Calculated properties

Task: estimate the DFT-PBEsol result for Sr₂AlNbO₆ (strontium aluminum niobate) in P4/mmm (+1.5% [100] uniaxial strain).
Answer: E_strained − E_unstrained 2.393 meV/atom and uniaxial tensile stress (negative in compression) 4.330 GPa

Q: What does DFT-r2SCAN give for SrZrN2 in P4/nmm (at 20 GPa)?
A: The hole effective mass (harmonic mean over directions) is 0.505 m₀.

Task: estimate the DFT-PBEsol result for tetragonal strontium titanium trioxide (-1.5% isotropic strain within the (001) plane).
Answer: strain along the (001) plane normal 1.111 %

Q: What does MACE-MPA-0 (machine-learned potential) give for perovskite cadmium metastannate?
A: The volume is 12.5 Å3/atom.

Task: estimate the PET-MAD-S 1.6 (machine-learned potential) result for HfZr₃Mo₂N₆ in P-3m1 (-1% isotropic strain within the (11-20) plane).
Answer: E_strained − E_unstrained 3.924 meV/atom and average in-plane stress (σxx + σyy)/2 (tensile > 0) -5.337 GPa

Q: What does DFT-PBE give for Ag₂NiGe in P3m1 (at p = 5 GPa)?
A: The volume is 15.3 Å3/atom.

Task: estimate the vdW-DF-cx result for an atomically thin sheet of Tl₄O₃ (-1% in-plane biaxial strain).
Answer: ionisation energy 4.38 eV

Q: What does PBE+D3(BJ) give for VSnS2Se2 in P3m1?
A: The a is 3.549 Å, the c-axis length is 11.78 Å, the mass density is 5.064 g/cm³, the mean nearest-neighbor separation is 2.519 Å, the shortest S nearest-neighbour distance is 2.395 Å and the longest S–X distance (X = first-shell neighbor) is 2.557 Å.

Task: estimate the r²SCAN+D3(BJ) result for TaMo₂ReS₈ in Pmm2 (-1% isotropic strain within the (010) plane).
Answer: volume 17.6 Å3/atom

Task: estimate the Tersoff (force field) result for GeSi13 in R3m (+2% biaxial strain in the (0001) plane).
Answer: E_strained − E_unstrained 10.38 meV/atom and average in-plane stress (σxx + σyy)/2 (tensile > 0) 4.012 GPa

Task: estimate the LDA (VWN) result for SnZnO₂ in P4mm (remark: doubtful).
Answer: hole effective mass (harmonic mean over directions) 1.003 m₀

Q: What does PET-MAD-S 1.6 (machine-learned potential) give for Al4PSb2As in Pmm2 (at 2 GPa)?
A: The min. optical phonon freq. at Γ (imag. as negative) is 62.76 1/cm.

Task: estimate the DFT-PBE result for RbFeTe₂ in C2/c.
Answer: volume 36.3 Å3/atom

Task: estimate the DFT-PBE result for Zn₆GaAl₃O₁₂ in Cm (-2% [001] uniaxial strain).
Answer: longest Al–X distance (X = first-shell neighbor) 2.063 Å and average strain perpendicular to the loading direction 0.741 %

When SnSSe (alloy, P-3m1) is measured, the band gap is 1.59 eV (nanostructure, diffuse reflectance).
Q: What does PBE+D3(BJ) give for SnSSe in P6₃mc (+0.75% isotropic strain within the (0001) plane)?
A: The theoretical band gap is 0.58 eV.

Task: estimate the HSE06@PBE result for an atomically thin sheet of GeTe (germanium(II) telluride).
Answer: ionisation energy 4.10 eV

Q: What does DFT (LDA) give for a sheet of BiSbSe3 (remark: without LO-TO splitting)?
A: The highest Γ-point phonon frequency is 207 1/cm.

Task: estimate the MACE-MPA-0 (machine-learned potential) result for MoPtNi in Imm2.
Answer: polycrystalline shear modulus in the Voigt-Reuss-Hill approximation 122.3 GPa, polycrystalline Young's modulus (Hill) 320.4 GPa, VRH Poisson's ratio 0.310, polycrystalline longitudinal elastic wave velocity vl 5.675 km/s, transverse elastic wave velocity in the polycrystal 2.976 km/s and θD from elastic constants 410.9 K

Task: estimate the MACE-MPA-0+D3(BJ) (machine-learned potential) result for PAsO₄ in Pnma (-2.4% isotropic strain within the (001) plane).
Answer: E_strained − E_unstrained 4.274 meV/atom and average in-plane stress (σxx + σyy)/2 (tensile > 0) -2.447 GPa

Q: What does DFT-PBEsol give for RbAgO in I4/mmm (-1.5% isotropic strain within the (100) plane)?
A: The electron effective mass is 0.48 m₀.

As measured, InGaO3 (β-Ga2O3 type, C2/m) has a band gap of 3.3 eV (approximate).
Q: What does GW (G₀W₀@PBE) give for InGaO₃ in R-3?
A: The theoretical Eg^dir is 3.280 eV.

Task: estimate the HSE06@PBE result for GeSi₂N₄ in Cc (+1% biaxial (010) strain at constant perpendicular cell length).
Answer: theoretical band gap 4.37 eV

Q: What does DFT-PBE give for Hf₂Ti₂CN₃ in R-3m (+4.5% [0001] uniaxial strain)?
A: The average strain perpendicular to the loading direction is -1.012 %.

Q: What does DFT (LDA) give for TaNbP₂ in C2 (-1% isotropic strain within the (010) plane)?
A: The E_strained − E_unstrained is 4.017 meV/atom and the average in-plane stress (σxx + σyy)/2 (tensile > 0) is -4.256 GPa.

Task: estimate the PET-MAD-S 1.6 (machine-learned potential) result for HfZrO₄ (hafnium zirconate) in Pc (-3% isotropic strain within the (001) plane).
Answer: E_strained − E_unstrained 31.18 meV/atom and average in-plane stress (σxx + σyy)/2 (tensile > 0) -15.47 GPa

Task: estimate the DFT-PBEsol result for CoPd in Pm-3m.
Answer: volume 12.9 Å3/atom

Task: estimate the DFT (LDA) result for Ga₂PAs in P3m1 (+3% biaxial (0001) strain at constant perpendicular cell length).
Answer: E_strained − E_unstrained 22.40 meV/atom and average in-plane stress (σxx + σyy)/2 (tensile > 0) 5.333 GPa

Q: What does DFT-PBEsol give for MgGdGa in P-62m?
A: The total magnetic moment per atom is 2.34 μB/atom.

Task: estimate the RPBE result for Ge₅Sn₇ in Cm.
Answer: electronic density of states near the Fermi level (within about 0.4 eV) 0.132 states/eV per atom

Task: estimate the DFT-PBEsol result for Ge4STeSe2 in Pm (-1.5% biaxial strain in the (001) plane, other dimensions held).
Answer: electron effective mass 0.24 m₀

Q: What does optB86b-vdW give for NbSi₂CGe₂ in Imm2?
A: The electronic density of states near the Fermi level (within about 0.2 eV) is 0.376 states/eV per atom.

Q: What does DFT-PBEsol give for CuPt-ordered InAlP2 in R3m (-3.6% biaxial strain in the (0001) plane, other dimensions held)?
A: The electron effective mass is 0.31 m₀.